* TiNbSi4 (C2/m, No. 12), substitutional tungsten on the niobium site (W_{Nb}), doped with 16.7% tungsten: r2SCAN cell length a 13.84 Å, lattice parameter b 3.518 Å, unit cell dimension c 7.155 Å, average distance from the impurity site to the 10 nearest atoms 2.676 Å, atomic volume change ΔΩ/Ω0 -0.418 %
* Ge8SiC (Imm2, No. 44): r2SCAN cell length a 3.840 Å, lattice parameter b 3.840 Å, unit cell dimension c 27.27 Å
* ordered In0.5Al0.5P0.25Sb0.75 (P-4m2, No. 115), substitutional arsenic on the phosphorus site (As_{P}), 1 of 4 replaced: r2SCAN cell length a 4.396 Å, unit cell dimension c 12.44 Å, average distance from the impurity site to the 4 nearest atoms 2.673 Å, atomic volume change ΔΩ/Ω0 0.641 %
* LaPd2GeSb (P4/nmm, No. 129): r2SCAN cell length a 4.500 Å, unit cell dimension c 10.42 Å, crystal density 8.598 g/cm^3, mean nearest-neighbour distance 2.738 Å, shortest interatomic distance 2.519 Å
* Hf4CN (I41md, No. 109), substitutional phosphorus on the nitrogen site (P_{N}), 1 of 6 replaced: r2SCAN cell length a 7.649 Å, unit cell dimension c 6.670 Å, average distance from the impurity site to the 6 nearest atoms 2.431 Å, atomic volume change ΔΩ/Ω0 2.771 %
* Sc2Fe3Al (P63/mmc, No. 194): r2SCAN cell length a 5.076 Å, unit cell dimension c 8.231 Å
* cesium uranyl chloride (C2/m, No. 12): PBEsol cell length a 11.87 Å, lattice parameter b 7.607 Å, unit cell dimension c 5.814 Å; vs experiment: a = 11.788, b = 7.641, c = 5.769 Å (single crystal, 20 K, single-crystal X-ray diffraction, on the paper's own axes)
* BaBS3 (P1): r2SCAN cell length a 4.429 Å, lattice parameter b 6.693 Å, unit cell dimension c 9.446 Å
* NaMgSb (P4/nmm): r2SCAN cell length a 4.641 Å, unit cell dimension c 7.635 Å; vs experiment: a = 4.653 Å
* NaH2I (P21/m, No. 11), substitutional bromine on the iodine site (Br_{I}), 1 of 8 replaced: r2SCAN+D3(BJ) cell length a 4.375 Å, lattice parameter b 4.405 Å, unit cell dimension c 9.377 Å, average distance from the impurity site to the 5 nearest atoms 2.966 Å, atomic volume change ΔΩ/Ω0 -2.102 %
* Zr8C3N2 (C2/m, No. 12): r2SCAN cell length a 11.43 Å, lattice parameter b 6.596 Å, unit cell dimension c 5.747 Å, crystal density 6.474 g/cm^3, mean nearest-neighbour distance 2.270 Å, ∠(a, c) of the conventional cell 110.0 °
* ordered Ga0.5Al0.5As0.5Sb0.5 (P3m1, No. 156): r2SCAN cell length a 4.183 Å, unit cell dimension c 20.53 Å
* ZrIr4Sn6 (I-42m, No. 121): r2SCAN cell length a 6.945 Å, unit cell dimension c 9.655 Å, crystal density 11.21 g/cm^3, mean nearest-neighbour distance 2.637 Å, shortest interatomic distance 2.590 Å
* Y4AsSe3 (Pm-3m, No. 221), substitutional gadolinium on the yttrium site (Gd_{Y}) (next to 2 As and 4 Se), 1 of 16 replaced: PBEsol cell length a 5.707 Å, average distance from the impurity site to the 6 nearest atoms 2.865 Å, atomic volume change ΔΩ/Ω0 0.237 %
* Mn2CoGa (F-43m, No. 216), substitutional vanadium on the cobalt site, 1 of 8 replaced: r2SCAN (remark: doubtful) cell length a 5.916 Å, average distance from the impurity site to the 8 nearest atoms 2.628 Å, atomic volume change ΔΩ/Ω0 1.219 %
* UCo2Ge2 (I4/mmm), Ni substituting for Co, 1 in 10: PBEsol cell length a 3.959 Å, unit cell dimension c 9.673 Å, average distance from the impurity site to the 4 nearest atoms 2.320 Å, atomic volume change ΔΩ/Ω0 0.242 %
* LaCoSb2 (P4/nmm, No. 129): r2SCAN cell length a 4.429 Å, unit cell dimension c 10.08 Å, crystal density 7.409 g/cm^3, mean nearest-neighbour distance 2.875 Å, shortest interatomic distance 2.550 Å
* hcp silver: r2SCAN cell length a 2.900 Å, unit cell dimension c 4.766 Å; vs experiment: a = 2.93, c = 4.79 Å (diffraction)
* La2GaTe (Cmcm), Al substituting for Ga, 1 in 8: r2SCAN cell length a 4.667 Å, lattice parameter b 24.53 Å, unit cell dimension c 4.429 Å, average distance from the impurity site to the 2 nearest atoms 2.767 Å, atomic volume change ΔΩ/Ω0 0.323 %
* HgGaSbTe (R3m): r2SCAN cell length a 4.453 Å, unit cell dimension c 22.31 Å, crystal density 6.758 g/cm^3, mean nearest-neighbour distance 2.684 Å, shortest interatomic distance 2.652 Å
* AgZn2AlTe4 (I-42m, No. 121), substitutional gallium on the aluminum site (Ga_{Al}), 1 of 4 replaced: r2SCAN cell length a 6.232 Å, unit cell dimension c 12.19 Å, average distance from the impurity site to the 4 nearest atoms 2.636 Å, atomic volume change ΔΩ/Ω0 -0.026 %
* TaVO5 (Pnma, No. 62), substitutional hafnium on the vanadium site (Hf_{V}), 1 of 4 replaced: r2SCAN cell length a 12.04 Å, lattice parameter b 5.605 Å, unit cell dimension c 7.041 Å, average distance from the impurity site to the 4 nearest atoms 1.917 Å, atomic volume change ΔΩ/Ω0 3.149 %
* Si5C (Cm, No. 8), substitutional antimony on the silicon site (Sb_{Si}) (site 3 of 10), 1 of 30 replaced: r2SCAN cell length a 11.87 Å, lattice parameter b 3.614 Å, unit cell dimension c 10.22 Å, average distance from the impurity site to the 2 nearest atoms 2.242 Å, atomic volume change ΔΩ/Ω0 1.878 %
* CaCu2O3 (Pmmn, No. 59), substitutional fluorine on the oxygen site (F_{O}) (4-fold site), 1 of 24 replaced: r2SCAN cell length a 4.096 Å, lattice parameter b 10.10 Å, unit cell dimension c 3.545 Å, average distance from the impurity site to the 2 nearest atoms 2.000 Å, atomic volume change ΔΩ/Ω0 0.054 %
* skippenite (Bi2Se2Te), substitutional silicon on the tellurium site (Si_{Te}), 1 of 7 replaced: r2SCAN+D3(BJ) cell length a 4.217 Å, unit cell dimension c 29.43 Å, average distance from the impurity site to the 6 nearest atoms 3.018 Å, atomic volume change ΔΩ/Ω0 -2.622 %
* TaPd2Cu (I4/mmm, No. 139): r2SCAN cell length a 3.866 Å, unit cell dimension c 7.768 Å
* Cs2InBiI6 (Fm-3m, No. 225): HSE06 cell length a 12.63 Å, crystal density 4.449 g/cm^3, mean nearest-neighbour distance 3.369 Å, mean nearest-neighbour (NN) distance of cesium for a coordination number of 12 4.468 Å
* C40 CrSi2 (P6222), O substituting for Si, 1 in 18: r2SCAN cell length a 4.363 Å, unit cell dimension c 6.325 Å, average distance from the impurity site to the 10 nearest atoms 2.485 Å, atomic volume change ΔΩ/Ω0 0.314 %
* orthorhombic perovskite lanthanum yttrium oxide, substitutional lead on the yttrium site (Pb_{Y}), 1 of 8 replaced: r2SCAN cell length a 6.110 Å, lattice parameter b 8.552 Å, unit cell dimension c 5.891 Å, average distance from the impurity site to the 6 nearest atoms 2.338 Å, atomic volume change ΔΩ/Ω0 0.757 %
* Nb5AlSn2 (C2/c, No. 15): r2SCAN (remark: doubtful: the cells may differ in a second way, such as a distortion that only some of them made, so their differences needn't come from the stated change) cell length a 11.84 Å, lattice parameter b 10.69 Å, unit cell dimension c 5.177 Å
* Y2Pt2In3 (C2/m, No. 12): r2SCAN cell length a 10.42 Å, lattice parameter b 4.364 Å, unit cell dimension c 7.381 Å, crystal density 9.773 g/cm^3, mean nearest-neighbour distance 2.823 Å, ∠(a, c) of the conventional cell 112.5 °
* Ti2Ni2Cu2InAl (P-4m2), W substituting for Ti (14-fold site), 1 in 8: r2SCAN cell length a 4.240 Å, unit cell dimension c 6.053 Å, average distance from the impurity site to the 14 nearest atoms 2.802 Å, atomic volume change ΔΩ/Ω0 -0.201 %